- hexagonal TaMoC$_{2}$ [P6$_{3}$/mmc]: GGA-PBE atomic volume 11.1 Å^3/atom
- rhombohedral SiO$_{2}$ (silicon dioxide) [R$\bar{3}$m]: r2SCAN+rVV10 atomic volume 14.4 Å^3/atom [experimental value: SiO2 (P3121): volume 12.58 Å³/atom (diffraction)]
- triclinic Ca$_{2}$(SeO$_{3}$)(SeO$_{4}$) [P$\bar{1}$]: r2SCANh atomic volume 14.1 Å^3/atom
- Be7SiN6 [Pm]: GGA-PBE atomic volume 7.3 Å^3/atom
- rhombohedral ScZrF$_{6}$ [R$\bar{3}$m]: r²SCAN atomic volume 17.4 Å^3/atom
- orthorhombic Sb (antimony) [Imma]: r2SCAN+rVV10 atomic volume 30.4 Å^3/atom [experimental value: Sb (R-3m): volume 29.96 Å³/atom (4 K, diffraction)]
- monoclinic Ca$_{2}$CrCl$_{6}$ [C2]: r2SCAN+U atomic volume 35.7 Å^3/atom
- tetragonal ordered Sn$_{0.25}$Ge$_{0.5}$Si$_{0.25}$ [I$\bar{4}$2d]: r²SCAN atomic volume 24.6 Å^3/atom
- triclinic K$_{7}$Gd$_{4}$Cu$_{4}$Mo$_{8}$O$_{40}$ [P1]: r²SCAN atomic volume 15.4 Å^3/atom
- alpha-AgGaO2 [R-3m]: r²SCAN atomic volume 12.0 Å^3/atom [experimental value: AgGaO2 (Pna21): volume 13.59 Å³/atom (293 K, diffraction)]
- La2RhAu [Amm2]: r²SCAN atomic volume 25.7 Å^3/atom
- Sn3IrI3 [I4132, #214]: r²SCAN atomic volume 31.4 Å^3/atom
- orthorhombic ordered Cs$_{0.75}$Na$_{0.25}$Sn [Cmcm]: r²SCAN atomic volume 47.9 Å^3/atom
- hexagonal EuAu$_{5}$ [P6/mmm]: GGA-PBE atomic volume 21.6 Å^3/atom [experimental value: volume 20.53 Å³/atom (diffraction)]
- monoclinic LiAgCu$_{2}$O$_{4}$ [C2/m]: r2SCAN+rVV10 atomic volume 10.3 Å^3/atom
- tetragonal MgBe$_{4}$TeSe$_{4}$ [I$\bar{4}$]: HSEsol atomic volume 19.4 Å^3/atom